1. UO2 (space group Fm-3m): revPBE calculated band gap 0.00 eV [measured: band gap = 2.3 eV]
2. rock-salt KI: PBE lattice constant a 7.182 Å [measured: a = 7.07 Å (298 K)]
3. dwornikite (NiSO4·H2O): RPBE energy of formation -0.97 eV per atom
4. tetragonal BiOBr (space group P4/nmm): r2SCAN cohesive energy 3.37 eV per atom
5. antimonselite (Sb2Se3): LAK energy of formation -0.23 eV per atom [measured: formation enthalpy = -128 kJ/mol (at 298.15 K, by direct synthesis calorimetry)]
6. gamma′-Fe4N (space group Pm-3m): HSE06 energy of formation -0.06 eV per atom [measured: formation enthalpy = -11.1 kJ/mol (γ', 298 K)]
7. VCu2RbS4 (space group #40): r2SCAN volume 23.0 Å³ per atom [measured: volume = 22.71 Å³/atom (293 K, diffraction)]
8. hexagonal TaSi2: RPBE volume 14.9 Å³ per atom [measured: volume = 14.47 Å³/atom (diffraction)]